First-principles data

We ran DFT-LDA on AuNiTi2 in P4mm ((100) in-plane biaxial strain of +1.2%) and found that its volume per atom is 14.4 A^3/atom.
We ran PET-OMat-S (machine-learned potential) on Al4PtRh3 in Pmmm and found that its volume per atom is 13.8 A^3/atom.
We ran SevenNet-l3i5 (machine-learned potential) on ScIr2Ga in Fm-3m (-2% biaxial strain in the (110) plane) and found that its lowest Γ-point phonon frequency excluding acoustic modes (imaginary reported as negative) is 105.8 cm⁻¹.
When GaPdSrBa in R3m is calculated with r²SCAN (remark: without LO-TO splitting), the highest phonon wavenumber at q = 0 (without LO–TO splitting) is 172 cm⁻¹.
We ran HSE on Al in Cmcm and found that its volume per atom is 17.5 A^3/atom. In the lab, Al (Fm-3m) shows a volume of 16.41 Å³/atom (diffraction).
When In2La3 in Immm ((010) in-plane biaxial strain of -2.4%) is calculated with HSE, the volume per atom is 31.4 A^3/atom.
When Fe4LaCa3C4 in I4mm is calculated with GGA-PBEsol (remark: without LO-TO splitting), the highest phonon wavenumber at q = 0 (without LO–TO splitting) is 628 cm⁻¹.
We ran revTPSS on InHf2N in R3m and found that its formation energy from the elements is -1.11 eV/atom.